compound & space group & experiment & method & enthalpy of formation [eV/atom] \\
\hline
Ba₃Pt₄As₄ & Immm, No. 71 & - & r2SCAN meta-GGA & -0.77 \\
SrC₄O₄ & I4/mcm, No. 140 & - & r2SCAN meta-GGA & -1.26 \\
Y₂Fe₂Si₂C & C2/m, No. 12 & - & r2SCAN meta-GGA & -0.62 \\
Sr₃ScCrO₆ & R-3c, No. 167 & - & r²SCAN+U & -3.19 \\
Zr₅CuBi₃ & P6₃/mcm, No. 193 & - & r²SCAN+rVV10 & -0.51 \\
LaAuAl & Pnma & - & r2SCAN meta-GGA & -0.80 \\
UO₂F₂ & R-3m, No. 166 & formation enthalpy -391.4 kcal/mol (305 K, solution and reaction calorimetry) & HSE06+D3 & -3.42 \\
Na₃NbO₄ & Pmn2₁, No. 31 & - & r²SCAN+U+rVV10 & -2.43 \\
Zr₃BiN & Cmcm, No. 63 & - & r2SCAN meta-GGA & -1.01 \\
monoclinic AlNbO₄ & C2/m, No. 12 & - & r2SCAN meta-GGA & -3.09 \\
GaSbO₄ & Cmmm, No. 65 & - & HSE06 hybrid DFT & -1.64 \\
Cu2MgSiSe2S2 & C2 & - & r²SCANh & -0.79 \\
β-Na2S2 & P63/mmc & formation enthalpy -398 kJ/mol (powder, 298.15 K, experimental value quoted from the National Bureau of Standards tables) & r²SCAN+rVV10 & -1.01 \\
Ni₂MnTi₃(AsO₄)₆ & R3, No. 146 & - & r²SCAN+U & -1.90 \\
Mg6VO8 & I4/mmm & - & r²SCAN+U & -2.92 \\
C₂N₂ & Pbca, No. 61 & - & r²SCAN+rVV10 & 0.72 \\